Simulation summary

| crystal | space group | system | experiment | theory | remark | result |
|---|---|---|---|---|---|---|
| cubic lanthanum trihydride (111) | - | another cut | - | DFT-PBE | - | surface energy 0.90 J/m² |
| Sc₃AlO₆ | R3̄ | - | - | DFT-r2SCAN | - | volume 11.0 Å³ per atom |
| GeSi:Ga (50% Si, N_Ga = 10^19.8 cm⁻³, T_growth = 600 °C) | - | - | - | Our DFT code (r²SCAN) | - | log10 of the holes per cm³ 19.80; acceptor level 0.0241 eV; supersaturation -0.230 eV |
| BAs grown in a hydrogen ambient (10^−1 bar, 800 °C, anion share 0) with Be at a doping level of 10^19.36 cm⁻³ and given a post-growth anneal at 700 °C | - | - | - | HSE (25% exact exchange, 33% in cubic BN) defect energies in mass action | - | log10 of the holes per cm³ 19.36; log10 of the solubility per cm³ 18.79; supersaturation 0.246 eV |
| ScGa₃P₄ (110) | I4̄2m | - | - | HSE06, with the vacuum from r²SCAN+rVV10 | - | ionisation energy by HSE06 5.90 eV; electron affinity by HSE06 3.78 eV |
| LaZn3P3 | Pnma | - | - | r²SCAN+rVV10 | - | formation energy -0.76 eV per atom |
| Cu₂ThN₂ (101̄2) | P3̄m1 | another cut | - | DFT-r2SCAN | perhaps lowered by a distortion | surface energy 0.96 J/m² |
| SnS–SnSe alloy (50% SnSe) doped with Ag to 10^19.6 cm⁻³ and grown at 650 °C at anion share 1 | - | - | - | Our DFT code (r²SCAN) | - | log10 of the holes per cm³ 20.34; log10 of the compensating charge per cm³ 15.86; supersaturation -0.0942 eV |
| singly negative NV centre in zinc-blende SiC with a lattice strain of (+2, +2, +2)% and a nuclear spin bath of 3% ¹³C and 4.7% ²⁹Si | - | - | - | r²SCAN with broken-symmetry determinants | - | zero-spin state above the triplet 0.19 eV |
| Au (gold) | - | - | - | r²SCAN+rVV10 | - | net magnetic moment 0.00 μB per atom |
| FeB-type GdCu | - | - | GdCu (Pm-3m): volume = 21.47 Å³/atom (diffraction) | DFT-r2SCAN | - | volume 22.1 Å³ per atom |
| Ba₂GaSbO₆ | Fm3̄m | - | - | DFT-HSE06 | - | calculated band gap 2.10 eV |
| ThTe (thorium monotelluride) | Pm3̄m | (210) slab | - | r²SCAN+rVV10 | - | surface energy 1.20 J/m² |
| KTlSiF₆ | F4̄3m | - | - | DFT-HSE06 | - | calculated least direct gap 7.18 eV |
| H\|Ge3\|H at +2.8% strain with 16×10¹² holes per cm² | - | - | - | Quantum ESPRESSO (PBE, charged gate) | - | Stark shift of the gap -15 meV; gate voltage -1.30 V |
| 1700 °C-grown diamond (C) B-doped to 10^19 cm⁻³ | - | - | - | VASP (PBEsol with hybrid band edges) | in holes, at the solubility limit | log10 of the doping limit per cm³ 17.76 |
| Rh₆SiAsP (103) | I4mm | - | - | RPBE | - | adsorption energy of N by RPBE 1.49 eV; adsorption energy of O by RPBE 1.00 eV; adsorption energy of N less that of O by RPBE 0.49 eV |
| ScAl3C3 | P63/mmc | start: r²SCAN | - | G0W0@r²SCAN | - | least direct gap by G0W0 from r2SCAN 2.46 eV; excess of the least direct gap over the band gap by G0W0 from r2SCAN 1.48 eV |
| YNi (210) | Pm3̄m | no spin | - | DFT-r2SCAN | - | surface energy 1.40 J/m² |
| BaOsO₅ | Cm | - | - | r²SCAN+rVV10 | - | volume 15.6 Å³ per atom |
| SnOBr2 | C2/m | - | - | r²SCAN+rVV10 | - | formation energy -1.11 eV per atom |
| cation-first Al₃GaP₂As₂-on-Ga₄PAs₃ heterojunction at a strain of +0% | - | - | - | Our DFT code (r²SCAN) | positive if it keeps its carrier in the second material | valence band offset 0.413 eV; conduction band offset -0.133 eV |
| CaVO₃(OH) | P1 | - | - | DFT-r2SCAN | - | net magnetic moment 0.00 μB per atom |
| Ni₂ZnGe | Fm3̄m | - | - | DFT-r2SCAN | - | density 8.99 g/cm³; energy above competing phases 48 meV/atom; cohesive energy 3.87 eV/atom; states at Fermi level 0.44 per eV per atom |
| BP:Be ([Be] = 10^19.45 cm⁻³, growth temperature 1100 °C, anion share 0.6) | - | - | - | VASP (PBEsol) | - | log10 of the holes per cm³ 19.45; log10 of the solubility per cm³ 19.40; supersaturation 0.0202 eV |
| Na₃VO₄ (trisodium vanadate) | P4̄2₁c | no spin | - | DFT-r2SCAN | - | volume 12.7 Å³ per atom |
| Ca₂MnIrSi₂ | P2₁/m | - | - | DFT-r2SCAN | - | volume 19.4 Å³ per atom |
| RhOF | Pmn21 | - | - | DFT-r2SCAN | - | formation energy -1.29 eV per atom |
| SrCaZnF₆ | Cmc2₁ | - | - | DFT (LDA) | - | net magnetic moment 0.00 μB per atom |
| Mn₃Si₂Te₆ (manganese silicon telluride) | P3̄1c | - | - | DFT-r2SCAN | - | calculated band gap 0.71 eV |
| Lu2HfO5 | Imm2 | - | - | DFT-r2SCAN | - | density 9.65 g/cm³; energy above competing phases 76 meV/atom; cohesive energy 7.43 eV/atom |
| half-Heusler MgPdSb (110) | - | - | - | DFT-r2SCAN | - | surface energy 0.96 J/m² |